First-principles data

| crystal | symmetry | case | theory | remark | result | experiment |
|---|---|---|---|---|---|---|
| Nb4Se10Ti | Pm | - | r2SCAN+rVV10 | the magnetic order is undecided | magnetic moment 0.0 μB/atom | - |
| scandium tantalate | C2/m | - | r²SCAN | - | formation energy -3.5 eV/atom | - |
| Nb5Au2Zn | P4/mmm | - | r²SCAN | - | volume 18 Å³/atom | - |
| CaO5PtSi | P-1 | compare: mixture | GGA-PBEsol | - | volume in PBEsol 11.48 Å³ per atom; formation energy in PBEsol -2.104 eV per atom | - |
| Ge13Os4Pr3(111) slab | Pm-3n | - | r²SCAN | - | surface energy 1.3 J/m2 | - |
| Al35BN36 | P3m1 | - | r²SCAN | - | volume 10 Å³/atom | - |
| Ta2O5 | Pnma | - | HSE | - | volume 18 Å³/atom | Ta2O5 (Pmmm): volume = 12.73 Å³/atom (diffraction) |
| AsB4P3 | Pmn21 | - | HSE | - | volume 12 Å³/atom | - |